Simulation summary

Q: What does DFT-PBEsol give for Au5CuSn6 (#164)?
A: The lattice constant a is 4.303 angstrom, the lattice parameter c is 16.30 angstrom, the ρ_calc is 11.19 g/cm³ and the mean nearest-neighbour distance is 2.746 angstrom.

Q: What does DFT-PBE give for YNi2B2C (I4/mmm) (at 15 GPa)?
A: The lattice constant a is 3.460 angstrom, the lattice parameter c is 10.16 angstrom, the ρ_calc is 6.547 g/cm³, the mean nearest-neighbour distance is 1.822 angstrom, the d_min(C–first shell) is 1.472 angstrom and the longest C bond length in the first coordination shell is 1.472 angstrom.
Measurements on YNi2B2C (I4/mmm) at ambient pressure find a = 3.528, c = 10.546 Å (polycrystal, X-ray diffraction).